Nb4Pt in R-3m by DFT-LDA → volume per atom 16.7 Å^3/atom
wolframite-type magnesium tungsten oxide in P2/c by r2SCANh → volume per atom 10.8 Å^3/atom [lab value: volume 10.98 Å³/atom (diffraction)]